C38-type MnAlGe | rev-vdW-DF2 | near-Fermi-level density of states (DOS, window half-width ≈ 0.2 eV): 0.609 states/eV per atom | degree of spin polarisation around EF: -45.14 % | largest local spin magnetic moment μ_spin: 1.793 μ_B [experimental value: ordered moment 1.4 μB (powder, for Mn, neutron diffraction)]
Al7As2Sb5 (R3m) | r2SCAN | orientationally averaged effective hole mass (harmonic average): 0.229 mₑ
YZr2Au (P4mm) | SCAN | near-Fermi-level density of states (DOS, window half-width ≈ 0.2 eV): 0.966 states/eV per atom | ⟨vF⟩: 2.453 10⁵ m/s
W2CuPd3 (Pmm2) | PET-MAD-S 1.6 (machine-learned potential) | lowest optical phonon frequency at Γ (imaginary shown as negative): 58.66 cm⁻¹
HfZr2AlC4 (Pmmm) | PBEsol (remark: without LO-TO splitting) | top zone-centre optical mode: 672 cm⁻¹
CdAl2O4 (Pnma) | PBEsol | formation energy from the elements: -2.48 eV atom⁻¹ [experimental value: CdAl2O4 (phase not stated): formation enthalpy -458.8 kcal/mol (298 K)]
DyCoSi3 (I4mm), on the lattice of DyIrSi3 | r2SCAN | magnetic moment: 0.95 μB/atom
TiTaAl2 (Cmmm) | HSE06 | lowest optical phonon frequency at Γ (imaginary shown as negative): 131.7 cm⁻¹